tetragonal LaSi2TaO8 (space group I-4) was studied in PBE (remark: doubtful), where its electron band mass equals 3.30 mₑ.
Within LDA, thortveitite-type indium disilicate is found to have a theoretical band gap of 2.57 eV.
monoclinic Mg2GeSiN4 (space group Pc) (uniaxial [100] strain of +2%) was studied in HSE06@PBE, where its theoretical band gap equals 4.90 eV.
Within HSE06@PBE, a sheet of BiSbSe3 (+1% uniaxial strain along a shortest lattice vector) is found to have a theoretical lowest direct band-gap energy E_dir of 1.474 eV.
trigonal Pb3S2Se (space group P-3m1) was studied in PBEsol, where its bulk modulus equals 58 GPa.
Within SCAN, orthorhombic K2PdO2 (space group Immm) is found to have an enthalpy of formation of -1.25 eV/atom.
Within PBE+D3(BJ), MgCdZnTe3 (space group P3m1) (remark: doubtful: it includes the strain energy of another functional's geometry) is found to have an enthalpy of formation of -0.48 eV/atom.
zinc-blende CdS (space group F-43m) (-1.5% biaxial strain in the (001) plane) was studied in PBE (remark: doubtful), where its static k value equals 10.1. When unstrained CdS (wurtzite, P63mc) is measured, the static permittivity is 10 (300 K).
monoclinic Hf2Zr3O10 (space group C2/m) (+3% [001]/[010] shear strain) was studied in r2SCAN, where its mean nearest-neighbor separation equals 2.174 Å, its smallest first-neighbour distance of zirconium equals 2.181 Å and its distance from zirconium to the furthest atom in its first coordination sphere equals 2.226 Å.
Within PBEsol, In2AlAs3 (space group Pm) (+1.2% uniaxial strain along [100]) is found to have an average volume per atom of 26.4 A^3/atom.
tetragonal Bi (bismuth) (space group P4/nmm) (pressure: 3 GPa) was studied in r2SCAN, where its average volume per atom equals 32.7 A^3/atom. Measurements on Bi (R-3m) at ambient pressure find a volume of 35.38 Å³/atom (diffraction).
Within PBEsol, ZrSiCSn (space group P3m1) is found to have a total density of states (TDOS) at E_F of 0.582 states/eV per atom.
hexagonal InGaSe2 (space group P-6m2) was studied in PBE+D3(BJ), where its enthalpy of formation equals -0.50 eV/atom.
Within LDA, orthorhombic Pb4SnS5 (space group Immm) (+6.75% [100]/[001] shear strain) is found to have a strain energy of 25.97 meV per atom and a τ of 5.014 GPa.
Within EAM (force field), Ni (space group Fm-3m) is found to have a Hill shear modulus of 85.49 GPa, a Young's modulus E in the Hill approximation of 221.3 GPa, an elastic constant C11 of 244.5 GPa, an elastic constant C12 of 147.2 GPa and an elastic constant C44 of 124.7 GPa. As measured, Ni (Fm-3m) has a shear modulus of 76 GPa (electroformed), a Young's modulus of 207 GPa, a C11 of 246.5 GPa (cubic, single crystal, 298 K), a C12 of 152 GPa (fcc, single crystal) and a C44 of 124.2 GPa (single crystal, 298 K).
Within r²SCAN+SOC, monoclinic Pd4SiGe3 (space group P21/m) is found to have an average volume per atom of 15.8 A^3/atom.
NbTi (space group Pm-3m) was studied in MACE-MPA-0 (machine-learned potential), where its enthalpy of formation equals 0.08 eV/atom.
trigonal WSi2C3 (space group P3m1) was studied in PBE, where its average volume per atom equals 11.4 A^3/atom.
cubic Ca3GeAs (space group Pm-3m) was studied in MS2, where its bulk modulus equals 34 GPa.
Within r2SCAN, hexagonal HfN (hafnium nitride) (space group P-6m2) is found to have a density of electronic states g(E) within roughly 0.2 eV on either side of the Fermi level of 0.778 states/eV per atom and a mean carrier speed at the Fermi energy of 3.363 10⁵ m/s.
Within PBE, rhombohedral ScAlN2 (space group R3m) is found to have a bulk modulus of 157 GPa.
Within r2SCAN, trigonal KTlI2 (space group P-3m1) is found to have an electron band mass of 0.39 mₑ.
Within PBE, hexagonal Mn6IrPd (space group P-6m2) is found to have an average volume per atom of 11.8 A^3/atom.
Within PBEsol, Ti2NF2Cl (space group Pmmm) is found to have an average volume per atom of 13.2 A^3/atom.